We ran r2SCAN+rVV10 on C6H8N2O2 in P21/c (at a pressure of 2 GPa) and found that its cell volume per atom is 7.6 A^3/atom. Experimentally, C6H8N2O2 (P21/c) at ambient pressure has a volume of 9.13 Å³/atom (100 K, diffraction).
When Pt4Ba2GeSb3 in P-4m2 (biaxially strained by +2.4% in the (110) plane) is calculated with r2SCAN, the out-of-plane strain normal to (110) is -2.726 %.
We ran r2SCAN on Mg2Pb3GeSn2Te8 in C2/m and found that its theoretical band-gap energy is 0.48 eV.
When VMgI4 in C2/m (up-up-down spin configuration) is calculated with LDA, the net magnetic moment μ is 0.17 μ_B/atom.
We ran TPSS on Ga2Co3Mn in P-3m1 and found that its theoretical band-gap energy is 0.00 eV.
We ran r2SCAN on ZnKP in P-6m2 and found that its cell volume per atom is 24.3 A^3/atom. Experiment gives ZnKP (P63/mmc) a volume of 24.48 Å³/atom (diffraction).
We ran r2SCAN on LiScRhPt in F-43m and found that its mass per unit volume is 9.738 g cm⁻³, its average nearest-neighbor distance ⟨dNN⟩ is 2.686 Å, its cell length a is 6.203 Å and its ⟨dNN⟩ (Li site, 8-fold coordination) is 2.686 Å.
We ran PBEsol on Al2Ba2O5 in P4/mmm and found that its incompressibility is 138 GPa.
When Al2Cu2IrAg in Fmm2 is calculated with PBEsol, the average DOS within approximately ±0.2 eV of the Fermi level is 0.309 states/eV per atom.
When NaSbV4O12 in P-1 is calculated with WC, the theoretical minimum direct band gap is 1.501 eV.
When CsCl-type MnRh is calculated with WC, the average DOS within approximately ±0.2 eV of the Fermi level is 0.790 states/eV per atom, the avg. Fermi velocity vF is 3.966 10⁵ m/s, the spin polarization around the Fermi energy is 79.57 % and the largest atomic spin magnetic moment is 3.464 μB. When MnRh (tetragonal CuAu (L1_0) type, P4/mmm) is measured, the ordered moment is 2.3 μB (for Mn, 77 K, neutron diffraction).
We ran optPBE-vdW on Co8MoWTi2 in P3m1 ([0001], [1-100] shear strain component = +1.8%) and found that its net magnetic moment μ is 0.49 μ_B/atom.